Simulation summary

crystal & space group & system & experiment & theory & remark & result \\
\hline
Cs2Y2MgZnSe6 & Amm2, #38 & - & - & vdW-DF3-opt2 & - & computed energy gap 2.2 eV \\
Ca2O2BrCl2 & C2/m & - & - & optB86b-vdW & - & computed energy gap 0.0 eV \\
NbSi3CGe3 & Pmm2, #25 & - & - & DFT-HSE06 & - & computed energy gap 0.0 eV \\
SiGe & Imm2, #44 & -1.6% (001) biaxial strain & - & DFT-PBEsol & - & energy relative to the unstrained structure 5.432 meV atom⁻¹; average in-plane stress (tensile positive) -2.456 GPa \\
In2SnSTe2 & P3m1, #156 & fixed In2GeSTe2 cell & - & r2SCAN+rVV10 & - & density of electronic states g(E) within roughly 0.2 eV on either side of the Fermi level 0.425 states/eV per atom \\
LaPtNiSi (lanthanum platinum nickel silicide) & R3m, #160 & - & - & DFT-r2SCAN & - & bulk resistivity at room temperature 16 μΩ cm \\
L10 manganese aluminum & - & [100] axis strained uniaxially by +0.5% & - & DFT-HSE06 & - & magnetic moment 1.8 μ_B/atom \\
Ag2PbSiTe4 & I-42m, #121 & - & - & DFT-r2SCAN & - & computed min. direct gap 1.112 eV \\
α-tantalum metal & - & -1% (111) biaxial strain & - & optB86b-vdW & - & in-plane ρλ product 4.169 10⁻¹⁶ Ω m²; product of resistivity and electron mean free path along the c direction 4.093 10⁻¹⁶ Ω m²; energy relative to the unstrained structure 3.211 meV atom⁻¹; average in-plane stress (tensile positive) -2.926 GPa \\
Cs2PdTe2 & Immm & - & - & DFT-PBEsol & - & lowest Γ-point phonon frequency excluding acoustic modes (imaginary reported as negative) 36.40 cm^-1; average electronic part of the relative permittivity 7.523; polarization-averaged long-wavelength refractive index 2.743 \\
K2NbRuO6 (potassium niobium ruthenium oxide) & Fm-3m, #225 & - & - & TM & - & density of electronic states g(E) within roughly 0.2 eV on either side of the Fermi level 0.546 states/eV per atom \\
Sc2Ga2InN5 (scandium gallium indium nitride) & Immm, #71 & - & - & PBE0 & doubtful: the cell and its end members may not have kept one structure & ΔH_mix relative to Sc4InN5 (Immm) and Ga4InN5 (Immm) 38.57 meV atom⁻¹ \\
Y-Pt-Cu compound Y2PtCu & P4/mmm, #123 & - & - & DFT-r2SCAN & - & in-plane ρλ product 10.19 10⁻¹⁶ Ω m²; product of resistivity and electron mean free path along the c direction 8.942 10⁻¹⁶ Ω m² \\
Si3Ge2Sn & I-4m2 & - & - & DFT-HSE06 & - & computed energy gap 0.8 eV \\
NbVC (niobium vanadium carbide) & P4/nmm, #129 & - & - & DFT-HSE06 & - & computed energy gap 0.0 eV \\
chalcopyrite magnesium silicon arsenide & - & (001)-plane biaxial strain: +3%, cell clamped out of plane & unstrained MgSiAs2 (I-42d): band gap = 1.83 eV & B3PW91 & - & computed energy gap 2.2 eV \\
Li2GaO2F & P-3m1 & - & - & PET-OMAD-S (machine-learned potential) & - & incompressibility 107 GPa \\
Ga2Al2N3P & P3m1, #156 & - & - & DFT-PBEsol & without LO-TO splitting & highest phonon wavenumber at q = 0 (without LO–TO splitting) 702 cm^-1 \\
HfTeHBr & Cm, #8 & - & - & r2SCANh & - & computed energy gap 2.2 eV \\
Mg-Rh-Ag compound Mg3RhAg2 & P4/mmm, #123 & - & - & DFT-PBEsol & - & incompressibility 85 GPa \\
Li2RaGeSe4 & I-42m, #121 & - & - & DFT-HSE06 & - & E_f -1.3 eV/atom \\
Ca2ThS4 (calcium thorium sulfide) & Cmmm, #65 & [001] axis strained uniaxially by -1.5% & - & DFT-HSE06 & - & computed min. direct gap 3.598 eV \\
La-In-Cd compound La2InCd & P4/mmm, #123 & - & - & DFT-PBEsol & - & atomic volume 29 Å3/atom \\
MnO & Cmc21 & -1% biaxial strain in the (001) plane & unstrained MnO (Fm-3m): band gap = 3.6 eV & DFT-HSE06 & - & computed energy gap 2.0 eV \\